Calculated properties

alpha-quartz SiO2, +2% (0001) biaxial strain | BKS (force field) | volume: 13.2 Å³/atom; vs measured: unstrained SiO2 (P3221): volume = 12.55 Å³/atom (diffraction)
hexagonal Rb3Mn2ZnF9 (space group P6_3/mmc, No. 194) | PBE+U | volume: 16.2 Å³/atom